Simulation summary

PET-OMat-S (machine-learned potential) gives perovskite InCrO₃ (remark: not the ground state) a volume of 11.0 Å³/atom. r2SCAN0 gives rhombohedral Cd₃HgTe₄ (cadmium mercury telluride) (space group R3m) a calculated smallest direct gap of 1.706 eV. Measurements on Cd0.75Hg0.25Te (alloy, F-43m) find an optical gap of 1.03 eV (film, electrodeposited, annealed at 300 C, optical absorption). LDA gives trigonal Mg₂SSe (space group P3m1) (at 2 GPa) a calculated smallest direct gap of 2.660 eV. GFN1-xTB (tight binding) gives orthorhombic NbWMo₂S₈ (niobium tungsten molybdenum sulfide) (space group Pmm2) (-1% biaxial strain in the (010) plane) (remark: doubtful: it relaxed to a cell whose proportions differ from the given one's by over 8%) a volume of 16.8 Å³/atom. LDA gives tetragonal SrAl₂PbO₆ (strontium aluminum lead oxide) (space group P4/mmm) (at 2 GPa) a density of states within about 0.2 eV of the Fermi level of 0.491 states/eV per atom. LAK predicts that tetragonal InSe (indium selenide) (space group I4/mcm) (-3% uniaxial strain along [001]) has a calculated band gap of 0.39 eV. Measurements on unstrained InSe (phase not stated) find a band gap of 1.3 eV (298 K, direct, bulk). TPSS predicts that MoGa (space group P213) (remark: doubtful: it includes the strain energy of another functional's geometry) has a formation energy of 0.02 eV/atom. r2SCAN gives orthorhombic B₂AlSb₃ (space group C222₁) a density of 5.298 g/cm³, a mean distance to the nearest neighbour of 2.359 Å, a lattice constant a of 5.630 Å, a lattice constant b of 16.56 Å, a lattice constant c of 5.566 Å and a mean distance from the B site to its 4 nearest neighbours of 2.332 Å. rigid-ion Morse (force field) predicts that orthorhombic Zr₃GeO₈ (space group Immm) (+1% uniaxial strain along [010]) has an energy relative to the unstrained cell of 1.803 meV/atom and a uniaxial stress, positive in tension of 4.773 GPa. LDA gives tetragonal ZrTiSe₄ (zirconium titanium selenide) (space group I4̄m2) (+3% biaxial strain in the (001) plane) a volume of 23.6 Å³/atom. In experiments on unstrained ZrTiSe4 (P2/m), the volume is 23.13 Å³/atom (diffraction). SevenNet-l3i5 (machine-learned potential) gives monoclinic Cs-Rb-Ga compound CsRbGa₆ (space group Cm) (+5.4% shear strain between [010] and [100]) an energy relative to the unstrained cell of 1.940 meV/atom and a shear stress of 0.441 GPa. r2SCAN gives orthorhombic Cd₄S₂TeSe (space group Amm2) a hole mass (harmonic mean over directions) of 0.268 m_e and an energy relative to the Pm order with 46% unlike pairs of 13.92 meV/atom. PBE+D3(BJ) gives HfCl (space group R-3m) a density of 8.298 g/cm³, a mean distance to the nearest neighbour of 2.605 Å, a lattice constant a of 3.352 Å, a lattice constant c of 26.41 Å and a mean distance from the Hf site to its 3 nearest neighbours of 2.605 Å. Measurements on it find a = 3.37, c = 26.582 Å (Guinier X-ray powder diffraction). HSE06@PBE predicts that GeSiO4 (space group P321) has a calculated smallest direct gap of 5.915 eV. LDA predicts that rhombohedral Zn₃InAlO₆ (zinc indium aluminum oxide) (space group R3m) has a volume of 11.2 Å³/atom. HSE06@PBE gives 3R-AgAlO₂ (-3.6% uniaxial strain along [0001], other dimensions held) a calculated smallest direct gap of 4.033 eV. LDA gives calcite-type FeBO3 (space group R-3c) (+1.6% uniaxial strain along [0001], other dimensions held) (remark: not the ground state) a density of states within about 0.2 eV of the Fermi level of 0.355 states/eV per atom, a spin polarisation near the Fermi level of -28.28 % and a largest spin moment on one atom of 4.189 μB. In the lab, unstrained FeBO3 (R-3c) shows an ordered moment of 4.7 μB (for Fe, 77 K). revPBE gives triclinic Rb₄SnO₄ (rubidium tin oxide) (space group P1̄) a calculated smallest direct gap of 2.420 eV. PBE gives rhombohedral Sc₄VN₅ (scandium vanadium nitride) (space group R3̄m) a calculated band gap of 0.00 eV. PBE gives monoclinic WMo₃N₄ (tungsten molybdenum nitride) (space group P2/m) (+1% uniaxial strain along [010]) a density of states within about 0.2 eV of the Fermi level of 0.429 states/eV per atom. HSE06@PBE gives AlAs (aluminum arsenide) (-1% uniaxial strain along [111]) a calculated smallest direct gap of 2.520 eV. In experiments on unstrained AlAs (F-43m), the smallest direct gap is 3.02 eV (298 K, at zone centre). PET-OMAD-S (machine-learned potential) predicts that SnGe (space group Imm2) has a volume of 28.5 Å³/atom. GFN1-xTB (tight binding) gives monoclinic AlGa₃As₄ (aluminum gallium arsenide) (space group Pm) a volume of 23.4 Å³/atom. PBE gives tetragonal Cs₃NbO₈ (cesium niobium oxide) (space group I4̄2m) a static dielectric constant of 10.8. PET-OMat-S (machine-learned potential) predicts that hexagonal VNb₅N₆ (vanadium niobium nitride) (space group P6̄m2) has a bulk modulus of 317 GPa. HSE06@PBE predicts that rhombohedral InGaAl₂O₆ (indium gallium aluminum oxide) (space group R3) (+3% uniaxial strain along [11-20]) has a calculated band gap of 4.29 eV. MACE-MPA-0+D3(BJ) (machine-learned potential) gives cubic BaMgHfTiO₆ (space group F4̄3m) a formation energy of -3.10 eV/atom. PBEsol gives monoclinic B₄As₃Sb (space group Cm) (-3% biaxial strain in the (001) plane) (remark: doubtful) a mean electronic relative permittivity of 10.26 and a long-wavelength refractive index (mean over directions) of 3.203. PBEsol predicts that rhombohedral Ta-Nb-W-Mo compound TaNbW₅Mo (space group R3m) (+1.6% biaxial strain in the (0001) plane) has a density of states within about 0.2 eV of the Fermi level of 0.398 states/eV per atom, an energy relative to the unstrained cell of 11.29 meV/atom and a mean in-plane stress, positive in tension of 7.237 GPa. PBE+U predicts that rhombohedral Cs₄PbNi₃F₁₂ (cesium lead nickel fluoride) (space group R3̄m) has a largest spin moment on one atom of 1.830 μB. PBE predicts that Cu2Co3Ni3 (space group R-3m) (at 5 GPa) has a change in volume of -2.604 %. rSCAN gives rhombohedral Li-In compound LiIn (space group R3̄m) (remark: doubtful) a mean Fermi velocity of 8.886 10⁵ m/s.